Calculations on CN10O6Sc17 in #12 with r2SCAN, for the best-conducting or the mean polarisation yield an energy of the lowest plasmon for the best-conducting or the mean polarisation of 1.84 eV.
Calculations on Cu3Na3S2Se in #63 with r2SCAN+rVV10 yield a theoretical band gap of 0.70 eV.
Calculations on TiV2O4 in Fd-3m (gap: HSE06, wavelength: 589, thickness: 30) with an independent-particle absorption spectrum (r2SCAN+U, shifted to HSE06's gap) yield a theoretical height of the onset of absorption above the band gap of 0.11 eV, a refractive index at 589 nm of 2.99 and a birefringence at 589 nm of 0.122.
With DFT (r2SCAN), we obtain for the Ge2Pt(100) surface in #58 a surface energy of 1.18 J/m².
Calculations on Ti2InN in R-3m with DFT (r2SCAN) yield a spin polarisation of the current, negative for the minority spin of 0.00 %, a lowest plasma frequency of any direction of 3.26 eV, a highest plasma frequency of any direction of 3.58 eV, a resistivity times mean free path of 16.7 10⁻¹⁶ Ω m², a resistivity times mean free path, along the best axis of 14.4 10⁻¹⁶ Ω m² and a resistivity times mean free path, along the worst axis of 18.1 10⁻¹⁶ Ω m².
Calculations on RbK3Hg4Sb4Te10Se2 in Pm with DFT (r2SCAN) yield an energy of formation of -0.49 eV per atom.
Calculations on C12LiNa in #191 (spin-orbit: if heavy) with r2SCAN with the coupling to phonons yield a Sommerfeld coefficient γ in r2SCAN, with any correction for spin-orbit coupling of 7.94 mJ/(mol K²).
Calculations on Hf5O18Ra6Ti in #12 with DFT (r2SCAN) yield a shear modulus of 108 GPa and a Young's modulus of 267 GPa.
With hybrid DFT (HSE06), we obtain for stannite Ag2CdGeSe4 a theoretical least direct gap of 0.85 eV.
Calculations on PW in #187 with DFT (r2SCAN) yield a volume of 14.5 Å³ per atom. When PW (Pnma) is measured, the volume is 14.39 Å³/atom (diffraction).
Calculations on Sc4Tc3In in Pmma with DFT (r2SCAN) yield an energy of formation of -0.23 eV per atom.
Calculations on MgO6Sr2Te in #87 with DFT (r2SCAN) yield a density of 5.65 g/cm³, an energy above competing phases of -64 meV/atom and a cohesive energy of 5.01 eV/atom.
With DFT (r2SCAN), we obtain for CaGa3NaP4 in #17 a density of 3.54 g/cm³ and a cohesive energy of 3.43 eV/atom.
Calculations on Sb3Se2Te7Y in #20 with DFT (r2SCAN) yield a bulk modulus of 21 GPa.
With hybrid DFT (HSE06), we obtain for Mo2Si3As3SeS3 in P-6 a theoretical band gap of 1.38 eV.
With DFT (r2SCAN), we obtain for BeLiO4Ta in #62 (temperature: 300) a lattice thermal conductivity in its best direction at 300 K by the Boltzmann equation in r2SCAN of 8.79 W/(m K), a mean lattice thermal conductivity with one isotope of each element at 300 K by the Boltzmann equation in r2SCAN of 6.54 W/(m K), a share of the heat-carrying phonons' scattering that is by four-phonon collisions at 300 K by the Boltzmann equation in r2SCAN of 7.2 %, a free path beyond which half of the heat is carried at 300 K by the Boltzmann equation in r2SCAN of 20.9 nm, a lattice thermal conductivity along a at 300 K by the Boltzmann equation in r2SCAN of 4.03 W/(m K) and a lattice thermal conductivity along b at 300 K by the Boltzmann equation in r2SCAN of 8.79 W/(m K).
With DFT (r2SCAN), we obtain for the HfPt4TiZn2(112) surface in #123 a work function of 4.49 eV.
With DFT (r2SCAN), we obtain for ScZr6NbN8 in Fm-3m a logarithmic mean energy of the phonons that couple in r2SCAN of 22.7 meV, a London penetration depth without defects in r2SCAN of 47 nm, a coherence length without defects in r2SCAN of 25 nm, a spread of the superconducting gap over the Fermi surface in r2SCAN of 44 % and a product of λ and the phonons' mean square energy in r2SCAN of 1200 meV².
With r2SCAN+DMFT at 600 K with a fixed double counting, we obtain for CrMnSi4 in C222 (double counting: fixed, bands: r2scan, kelvin: 600) a resistivity's change with a tenth of the assumed scattering rate of 37 % and a paramagnet's electronic thermal conductivity at 600 K by DMFT of 3.2 W/(m K).
Calculations on La2ScGaO6 in P21/c with hybrid DFT (HSE06) yield a volume of 12.5 Å³ per atom.
Calculations on the B4OSc3(0001) surface in #166 with DFT (r2SCAN) yield a work function of 4.14 eV.
Calculations on the cinnabar-type HgSe(10-12) surface with r2SCAN+rVV10 yield a surface energy of 0.36 J/m².
Calculations on O3RaTi in #99 with DD-RSH-CAM with spin-orbit coupling yield a theoretical excess of the least direct gap over the band gap by DD-RSH-CAM of 0.41 eV.
Calculations on CuLi5O3 in #156 with r2SCAN+U yield a bulk modulus of 92 GPa.
Calculations on Ag3Ge5P6 in I-43m (carriers: holes) with HSE06 with spin-orbit coupling where it matters, averaged at 300 K, over all directions yield a mean hole mass in HSE06 of 0.66 mₑ.
With hybrid DFT (HSE06), we obtain for DyO6PbRaTa in #14 (remark: 4f levels left out) a theoretical least direct gap of 4.99 eV.
With DFT (r2SCAN), we obtain for Ba2O4Ti in #62 an energy of formation of -3.25 eV per atom. In the lab, Ba2O4Ti (P21/c) shows a formation enthalpy of -538 kcal/mol (298 K).
Calculations on MgO3Pd in #161 with r2SCAN+rVV10 yield a density of 5.79 g/cm³, an energy above competing phases of 24 meV/atom and a cohesive energy of 4.49 eV/atom.
With DFT (PBEsol), we obtain for Tb2Al in P63/mmc an energy of formation of -0.27 eV per atom.
Calculations on the Al5CoO18Te3(101) surface in #102 (non-spin-polarized) with DFT (r2SCAN) yield a surface energy of 1.74 J/m².
With DFT (r2SCAN), we obtain for BaFLa2N4Nb in #140 a shear modulus of 64 GPa and a Young's modulus of 163 GPa.
With r2SCANh, we obtain for BeO3Ti in #148 an energy of formation of -2.98 eV per atom.